formula, symmetry, system, theory, remark, result, measured
ordered Ga0.25In0.75As, "P-3m1, trigonal", under +1.5% shear between [1-100] and [0001], HSE06, doubtful, density of states within about 0.2 eV of the Fermi energy 0.307 states/eV per atom, -
Bi2O2Se, "Immm, orthorhombic", -, MACE-MPA-0 (machine-learned potential), -, atomic volume 23.0 Å^3/atom, Bi2O2Se (I4/mmm): volume = 18.49 Å³/atom (diffraction)
γ-MoC, "P-6m2, hexagonal", biaxially strained by +1% in the (0001) plane, r²SCAN, -, lattice parameter along the a axis 2.940 Å; cell length c 2.807 Å; mass density 8.531 g/cm3; mean nearest-neighbour distance 2.203 Å; shortest bond length from C to its first coordination sphere 2.203 Å; distance from C to its farthest first-shell neighbor 2.203 Å, "unstrained MoC (WC type, P-6m2): a = 2.898, c = 2.809 Å (298 K); unstrained MoC (γ, hexagonal, P-6m2): density = 8.7 g/cm³"
Hf3S4Te2, "C2/m, monoclinic", -, rVV10, -, shortest bond length from Hf to its first coordination sphere 2.516 Å; distance from Hf to its farthest first-shell neighbor 2.886 Å, -